DFT results

When the (110) surface of MgCuSn [F-43m] (4.4 Å film) is calculated with DFT (PBEsol), the calculated E_gap is 0.0 eV.
When Sb₄Se₃Te₃ [Pm] is calculated with PBEsol+D3 (remark: doubtful: the gap is so narrow that the bands may be crossed or inverted), the calculated E_gap is 0.1 eV. As measured, Sb2Se1.5Te1.5 (alloy) has an optical gap of 0.09 eV (optical properties).
When CuAu-type InGaP₂ is calculated with HSE06@PBE, the calculated E_gap is 1.7 eV. In experiments on InGaP2 (alloy, F-43m), the band gap is 1.9 eV (295 K).
We ran PBEsol0 on Al₄P₃As [Amm2] and found that its calculated E_gap is 2.6 eV.
When a thin (112̄0)-oriented layer of K₂PtC₂ (about 10 Å thick (on the ordered crystal's own axes), with Rb for the outermost K) is calculated with HSE06@PBE, the calculated E_gap is 1.6 eV.
We ran DFT (PBE) on CdZnSb4 [F222] and found that its calculated E_gap is 0.0 eV.
We ran HSE06@PBE on SnSi₂O₆ [C2] and found that its calculated E_gap is 5.1 eV.
When a 2D form of BiSbS₃ [Cm] (2 layers) is calculated with HSE06@PBE, the calculated E_gap is 1.4 eV.
We ran hybrid DFT (HSE06) on Nb3As [Pm-3n] and found that its calculated E_gap is 0.0 eV. Experiment gives Nb3As (Ti3P type, P42/n) a band gap of 0 eV (a metal, no gap).
We ran DFT (PBEsol) on the (100) face of VSnO₄ [Cmmm] (6.5 Å film) and found that its calculated E_gap is 0.4 eV.
We ran WC on the (101) surface of BaNi2P2 [I4/mmm] (11.3 Å film) and found that its calculated E_gap is 0.0 eV. Measurements on bulk BaNi2P2 (I4/mmm) find a band gap of 0 eV (a metal, no gap).
We ran DFT (LDA) on the (001) face of HfZr₃O₈ [Immm] (10.4 Å film) and found that its calculated E_gap is 2.5 eV.